Computed values

formula & space group & system & experimental value & theory & result \\
\hline
epsilon-titanium hydride & - & external pressure of 3 GPa & - & PET-OMAD-S (machine-learned potential) & G$_{Hill}$ 21.71 GPa; Young's modulus (Voigt–Reuss–Hill average) 62.31 GPa; elastic stiffness coefficient c$_{11}$ 226.2 GPa; elastic stiffness coefficient c$_{12}$ 111.0 GPa; elastic stiffness coefficient c$_{13}$ 152.9 GPa; elastic stiffness coefficient c$_{33}$ 161.9 GPa \\
ω-titanium & - & external pressure of 3 GPa & Ti (P63/mmc) at ambient pressure: volume = 17.64 Å³/atom (diffraction) & PBEsol & V/N 16.0 Å^3/atom \\
sodium hexafluorophosphate (NaPF$_{6}$) & Fm$\bar{3}$m & - & density = 2.369 g/cm³ (298 K) & r2SCAN & volumetric mass density 2.432 g cm⁻³; average nearest-neighbor distance 1.694 Å; minimum first-shell coordination distance d$_{min}$ of F 1.615 Å; first-shell F bond distance (max.) 1.615 Å \\
Cu2O & Pn-3m & +1% biaxial strain in the (001) plane, other dimensions held & unstrained Cu2O (cuprite, Pn-3m): hole mass = 0.58 m_e & MS2 & hole effective mass m$_{h}$* harmonically averaged over directions 0.347 m_e \\
rock-salt TaC & Fm-3m & at 5 GPa & - & PBE & theoretical E$_{g}$ 0.00 eV \\
WVN2 & P-6m2 & - & - & MACE-MPA-0 (machine-learned potential) & formation enthalpy -0.62 eV/atom \\
PtRb$_{2}$Te$_{2}$ & Immm & - & - & PET-OMat-S+D3(BJ) (machine-learned potential) & isotropic average of the lattice thermal conductivity tensor at 300 K 1.784 W/(m·K); directionally averaged lattice thermal conductivity at 300 K without isotope scattering 1.792 W/(m·K) \\
rock-salt zinc oxide & Fm$\bar{3}$m & - & ZnO (P63mc): Young's modulus = 124 GPa (298 K); ZnO (zincite, P63mc): shear modulus = 46.3 GPa (298 K, isotropic average, constant electric field) & PBEsol & G$_{Hill}$ 69.27 GPa; Young's modulus (Voigt–Reuss–Hill average) 185.0 GPa; elastic stiffness coefficient c$_{11}$ 257.5 GPa; elastic stiffness coefficient c$_{12}$ 152.0 GPa; elastic stiffness coefficient c$_{44}$ 83.13 GPa \\